crystal  space group  system  expt.  theory  result
B₃N₂P  I-4m2  with the lattice vectors of B₃N₂As  -  LDA  calculated lowest direct bandgap 1.679 eV
L12 ScAl3  Pm-3m  -  -  revPBE  cell volume per atom 17.6 Å^3/atom
BeZnSe2  R3m  +1% biaxial strain in the (0001) plane  -  GGA-PBEsol  transverse acoustic velocity v_T in polycrystalline form 2.750 km/s; Debye temperature derived from elastic moduli 336.4 K
Mg₂SSe  P3m1  -  -  PET-OMat-S (machine-learned potential)  formation energy per atom -1.33 eV atom⁻¹
ZrHfC₂  P4/mmm  (1+1) SL  -  GGA-PBEsol  cell volume per atom 12.5 Å^3/atom
AlB₃N₄  P-4m2  -  -  GGA-PBEsol  calculated electronic band gap 3.12 eV
YAsO4  I41/amd  on the lattice of YPO4  -  GGA-PBEsol  calculated lowest direct bandgap 4.457 eV
BaAg2S2  I4/mmm  -  -  r2SCAN+rVV10  CBM effective mass 0.22 mₑ
B2NP  P3m1  -  -  GFN1-xTB (tight binding)  transverse acoustic velocity v_T in polycrystalline form 7.519 km/s; Debye temperature derived from elastic moduli 1187 K
Rb₂SiF₆  Fm-3m  -  -  HSE06@PBE  calculated lowest direct bandgap 9.604 eV
rutile-type SiO₂  -  -  optical gap = 8.75 eV (single crystal, 290 K, optical absorption threshold)  HSE06@PBE  calculated electronic band gap 7.66 eV
cubic antiperovskite MgCNi₃  -  biaxially strained by +2% in the (001) plane, cell otherwise fixed  -  LDA  N(E) within ~0.2 eV of E_F 0.884 states/eV per atom
2H-ZnS  -  +1% isotropic strain within the (0001) plane  ZnS (phase not stated): electron mobility = 165 cm²/(V s) (300 K, undoped); unstrained ZnS (β, zincblende, F-43m): hole mobility = 10 cm²/(V s)  PBEsol on HSE06 bands with spin–orbit coupling  μ_n (directional avg., T = 300 K) 440.1 cm²/(V s); electron mobility (strain-plane average, 300 K) 438.6 cm²/(V s); μ_n (300 K, normal to strain plane) 443.2 cm²/(V s); hole mobility at 300 K averaged over x, y and z 38.48 cm²/(V s); average hole drift mobility in the plane of strain at 300 K 38.67 cm²/(V s); μ_h,⊥ (⊥ to strained plane, T = 300 K) 38.08 cm²/(V s)
AlInP₂  P3m1  -3% isotropic strain within the (0001) plane  -  GGA-PBEsol  lattice parameter along the a axis 3.877 Å; cell parameter along the c axis 6.692 Å; ρ_calc 3.885 g/cm3; mean distance to the closest neighbouring atom 2.385 Å; d_min(Al–first shell) 2.352 Å; longest Al–neighbour distance in the first coordination sphere 2.369 Å
anatase TiO₂  -  -  smallest direct gap = 3.5 eV (anatase)  HSE  calculated lowest direct bandgap 3.910 eV
PbGe3O8  Immm  -  -  GGA-PBEsol  reciprocal of the direction-averaged inverse hole effective mass 1.380 mₑ; arithmetic mean of the Voigt and Reuss shear moduli 81.68 GPa; Young's modulus E in the Hill approximation 214.6 GPa; maximum phonon frequency at Γ (simulation cell) 786.8 cm⁻¹; alloy formation enthalpy from the P42/mnm parent compounds PbO₂ and GeO₂ 87.83 meV per atom; Hill-averaged Poisson ratio 0.314